Within r2SCAN, anti-CdCl2-type Cs2O in R-3m is found to have a mean atomic volume of 34 Å³/atom. Experiment gives it a volume of 33.10 Å³/atom (diffraction).
NbSiC2 in P3m1 (-1.2% uniaxial deformation along [0001]) was studied in PBEsol, where its mean atomic volume equals 12 Å³/atom.